Task: estimate the MACE-MPA-0 (machine-learned potential) result for WGeSi (space group Fmm2).
Answer: volume 14.4 Å³ per atom

Q: What does SevenNet-0 (machine-learned potential) give for zinc-blende CdTe (space group F-43m)?
A: The volume is 36.4 Å³ per atom.
When CdTe (F-43m) is measured, the volume is 34.01 Å³/atom (diffraction).

Q: What does MACE-MPA-0 (machine-learned potential) give for NaCuHgI4 (space group No. 16)?
A: The volume is 41.5 Å³ per atom.

Q: What does r²SCAN give for zinc-blende CuCl?
A: The volume is 19.2 Å³ per atom.
When CuCl (F-43m) is measured, the volume is 19.90 Å³/atom (diffraction).

Task: estimate the GGA-PBEsol result for MgScInC2 (space group P-4m2).
Answer: volume 15.9 Å³ per atom

Q: What does r²SCAN give for Zr2GeSiO8 (space group No. 10)?
A: The volume is 10.7 Å³ per atom.

Q: What does GGA-PBEsol give for PbSi2N4 (space group R3m)?
A: The volume is 10.8 Å³ per atom.

Q: What does GGA-PBEsol give for TiSe (space group No. 62)?
A: The volume is 16.8 Å³ per atom.
When it is measured, the volume is 17.56 Å³/atom (diffraction).